Calculated properties

With SevenNet-0 (machine-learned potential), we obtain for Ti<sub>3</sub>Zn<sub>2</sub>Si (P4/mmm, tetragonal) a wavenumber of the lowest-lying optical phonon at the Brillouin zone centre (negative if imaginary) of 93.41 cm⁻¹.
Calculations on CaCuO2 (P4/mmm) (+1% uniaxial strain along [100]) with DFT (r2SCAN) (remark: without LO-TO splitting) yield a highest optical phonon frequency at Γ of 613 cm⁻¹. Experiment gives CaCuO2 (infinite-layer, P4/mmm) a highest zone-centre phonon of 573 cm⁻¹ (film, 300 K, infrared reflectivity).